- CuBiTe2 (R3m, #160): SCAN near-Fermi-level density of states (DOS, window half-width ≈ 0.2 eV) 0.265 states/eV per atom
- zinc germanium nitride (ZnGeN2) (R3m, #160): PET-MAD-S 1.6 (machine-learned potential) G_Hill 88.72 GPa, isotropic Young's modulus in the Voigt–Reuss–Hill (VRH) scheme 224.6 GPa, C11 304.5 GPa, C12 107.5 GPa, C13 71.06 GPa, C33 330.5 GPa
- TaVO5 (I4mm, #107): PET-MAD-S 1.6 (machine-learned potential) V/N 16.9 Å^3/atom; vs experiment: TaVO5 (Pnma): volume 16.19 Å³/atom (diffraction)
- Te3MoO12 (R-3, #148): PBE V/N 12.8 Å^3/atom
- Hf3N2O3 (Cmcm, #63): PBE0@PBE computed min. direct gap 5.544 eV
- ordered Hg0.5Zn0.5S (P3m1, #156), biaxially strained by -3.6% in the (0001) plane, cell otherwise fixed: LDA computed band gap 0.57 eV
- Hf4ZrN5 (R-3m), +0.5% uniaxial strain along [11-20]: PBEsol near-Fermi-level density of states (DOS, window half-width ≈ 0.2 eV) 0.328 states/eV per atom, strain energy per atom 0.270 meV/atom, uniaxial tensile stress (negative in compression) 1.673 GPa
- ordered AlP0.5Sb0.5 (P3m1, #156), uniaxial strain ε = -3% along [11-20]: CHGNet 0.3.0 (machine-learned potential) V/N 24.3 Å^3/atom